First-principles data

RbSb3O4I2 (#1) by DFT (r2SCAN) => mean atomic volume 27.4 A^3/atom
SrCaN (#160) by r²SCAN+rVV10 => mean atomic volume 26.3 A^3/atom
ScBi3 (#166) by r²SCAN+rVV10 => mean atomic volume 30.5 A^3/atom
Zn3BeS4 (Pm) by DFT (r2SCAN) => mean atomic volume 18.2 A^3/atom
YPdSn (#187) by DFT (r2SCAN) => mean atomic volume 22.3 A^3/atom
Cs3RbAg4 (Im-3m) by r²SCAN+rVV10 => mean atomic volume 39.8 A^3/atom
YScSe2 (#164) by DFT (r2SCAN) => mean atomic volume 22.5 A^3/atom
RbCdScSe3 (#63) by DFT (PBEsol) => mean atomic volume 27.3 A^3/atom
BaIn2Pb2 (#139) by DFT (r2SCAN) => mean atomic volume 33.9 A^3/atom
Sc5B6 (#166) by DFT (r2SCAN) => mean atomic volume 12.7 A^3/atom
Cs2HgI4 (#11) by DFT (r2SCAN) => mean atomic volume 50.4 A^3/atom [measured: Cs2HgI4 (P21): volume = 50.80 Å³/atom (diffraction)]
PtInTe (#216) by DFT (PBEsol) => mean atomic volume 23.2 A^3/atom